Task: estimate the GGA-PBEsol result for HfTlS2Cl (P21/m, no. 11) ([010] axis strained uniaxially by -3%).
Answer: lowest optical phonon at the zone centre (negative if imaginary) 26.71 cm⁻¹

Task: estimate the GGA-PBEsol result for Al3Sc5N8 (R-3m, no. 166).
Answer: volume 10.1 Å³ per atom

Q: What does HSE06 hybrid DFT give for Al2Ni3ZnHf2 (P-4m2, no. 115)?
A: The calculated band gap is 0.00 eV.

Q: What does WC give for Zn2BeSTeSe (C2, no. 5) (remark: doubtful: it includes the strain energy of another functional's geometry)?
A: The energy of mixing from BeZn2SSe2 and BeZn2STe2 in the Imm2 structure is 8.466 meV/atom.

Task: estimate the HSE06 hybrid DFT result for AlCuNi (Imma, no. 74).
Answer: volume 12.6 Å³ per atom

Task: estimate the r2SCAN+rVV10 result for PtSnHfSe6 (R3, no. 146) (ε_biax = -2.4% in the (0001) plane).
Answer: volume 24.3 Å³ per atom

Q: What does GGA-PBEsol give for VCrC (P3m1) (on the lattice of HfCrC)?
A: The density of states within about 0.2 eV of the Fermi level is 0.613 states/eV per atom and the mean Fermi velocity is 2.821 10⁵ m/s.

Task: estimate the GFN1-xTB (tight binding) result for In4PAs3 (I-42m, no. 121) (remark: without LO-TO splitting).
Answer: highest zone-center phonon 324 cm⁻¹

Q: What does GGA-PBEsol give for Zn3AgCa2 (R-3m, no. 166)?
A: The density of states within about 0.2 eV of the Fermi level is 0.515 states/eV per atom, the Drude plasma energy (mean over directions) is 5.675 eV, the Drude plasma energy (in the basal plane) is 5.922 eV, the Drude plasma energy (along c) is 5.147 eV, the resistivity times mean free path, ρλ (mean over directions) is 11.89 10⁻¹⁶ Ω m² and the resistivity times mean free path, ρλ (in the basal plane) is 10.74 10⁻¹⁶ Ω m².

Task: estimate the r2SCAN+SOC result for AlIn4Sb4As (Imm2, no. 44).
Answer: formation energy -0.27 eV per atom

Task: estimate the HSE06 hybrid DFT result for Ga2AlInS6 (Cm, no. 8).
Answer: calculated smallest direct gap 2.279 eV

Task: estimate the MACE-MPA-0 (machine-learned potential) result for KFeO6Cl (P312).
Answer: volume 15.1 Å³ per atom

Task: estimate the TM result for MgCa3F8 (Immm, no. 71) (same cell size and shape as MgCd3F8).
Answer: calculated smallest direct gap 6.547 eV

Q: What does GGA-PBEsol give for Al2InP2N (Imm2, no. 44) (remark: doubtful)?
A: The mean electronic relative permittivity is 8.813, the mean lattice thermal conductivity at 300 K is 26.02 W/(m K), the mean lattice thermal conductivity at 300 K with a single isotope of each element is 26.08 W/(m K) and the long-wavelength refractive index (mean over directions) is 2.969.

Q: What does r2SCAN meta-GGA give for Bi3SbS4O4 (Amm2, no. 38)?
A: The volume is 18.6 Å³ per atom.

Task: estimate the GW (G0W0@r2SCAN) result for ScAl4P5 (I-4).
Answer: calculated band gap 2.67 eV

Q: What does HSEsol+SOC give for TaSb2 (Immm)?
A: The calculated band gap is 0.00 eV.
Experiment gives TaSb2 (C2/m) a band gap of 0 eV (a metal, no gap).

Q: What does GFN1-xTB (tight binding) give for GaAl4NAs4 (Imm2) (at 6 GPa)?
A: The lowest optical phonon at the zone centre (negative if imaginary) is -32.76 cm⁻¹.

Task: estimate the r2SCAN meta-GGA result for SrPbP (P4/nmm) (at 1.5 GPa).
Answer: lowest optical phonon at the zone centre (negative if imaginary) 40.60 cm⁻¹

Q: What does r2SCAN meta-GGA give for AlIn3ScN5 (R3m, no. 160) ([1-100] axis strained uniaxially by +3%)?
A: The volume is 14.5 Å³ per atom.

Task: estimate the PET-OMAD-S (machine-learned potential) result for HgCdZnAsI3 (Pm, no. 6).
Answer: bulk modulus 17 GPa

Q: What does GGA-PBEsol give for Rh2MoTi3 (P4/mmm, no. 123) (same cell size and shape as Ti3MoCu2)?
A: The density of states within about 0.2 eV of the Fermi level is 0.698 states/eV per atom, the Drude plasma energy (mean over directions) is 4.343 eV, the Drude plasma energy (in the basal plane) is 4.620 eV, the Drude plasma energy (along c) is 3.728 eV, the resistivity times mean free path, ρλ (mean over directions) is 11.11 10⁻¹⁶ Ω m² and the resistivity times mean free path, ρλ (in the basal plane) is 9.409 10⁻¹⁶ Ω m².

Task: estimate the r2SCAN meta-GGA result for Al3Ir2 (I4/mmm, no. 139).
Answer: lowest optical phonon at the zone centre (negative if imaginary) 114.0 cm⁻¹

Q: What does r2SCAN meta-GGA give for Au2ScMg (Fm-3m, no. 225)?
A: The phonon-limited resistivity at 300 K is 12.7 μΩ cm.